Computed values

With DFT (PBEsol), we obtain for VSn3O8 (space group P2) a total magnetic moment per atom of 0.08 Bohr magnetons per atom.
Calculations on LaHg3 (space group Pm-3m) with DFT (PBEsol) yield an elastic tensor component C44 of 25.00 GPa, a Hill-averaged Poisson ratio of 0.372, a longitudinal sound velocity vl (polycrystalline) of 2.613 km/s, a transverse wave speed cT in a polycrystalline solid of 1.179 km/s and a θD from elastic constants of 134.5 K.
With r2SCAN meta-GGA, we obtain for BaSrHfZrO6 (space group P4/nmm) (remark: doubtful: it includes the strain energy of another functional's geometry) a relative energy E_rel (reference: F-43m ordering) of 0.504 meV/atom.
With DFT (PBE), we obtain for Cu3TeS3Cl (space group R3m) (biaxially strained by -0.5% in the (11-20) plane) (remark: doubtful) a mean clamped-ion dielectric constant of 10.33 and a n∞ (orientational average) of 3.214.
With WC, we obtain for intermetallic IrCu (space group Cmmm) a density of states within about 0.2 eV of the Fermi energy of 1.054 states/eV per atom and an average Fermi velocity of 3.935 10⁵ m/s.
With DFT-LDA, we obtain for TaMoS2Se2 (space group P3m1) (remark: doubtful) a density of states within about 0.4 eV of the Fermi energy of 0.349 states/eV per atom.
With DFT (PBE), we obtain for PrLaNi5Ga (space group Cmcm) an atomic volume of 17.3 Å^3/atom.
Calculations on LiOsGe2O6 (space group Fm-3m) with MACE-MPA-0 (machine-learned potential) yield a lowest optical-branch frequency at the BZ center (negative for an imaginary mode) of -261.0 1/cm.
When LaScO3 (Pnma) is measured, the band gap is 6.0 eV (onset of optical conductivity). Calculations on orthorhombic lanthanum scandium oxide (space group Pnma) with HSEsol yield a theoretical direct gap Eg,dir of 5.839 eV.
Calculations on SnSi4C5 (space group Imm2) (biaxially strained by -0.5% in the (001) plane) with DFT (PBEsol) yield an electron band mass of 0.29 mₑ.
Calculations on Nb2TaN3 (space group P-6m2) (on the lattice of Nb2VN3) with r2SCAN meta-GGA yield a mean nearest-neighbour distance of 2.176 Å and a ⟨dNN⟩ (Ta site, 6-fold coordination) of 2.178 Å.
With DFT (PBEsol), we obtain for potassium cadmium zinc phosphide (K2CdZnP2) (space group P-6m2) a bulk modulus K of 36 GPa.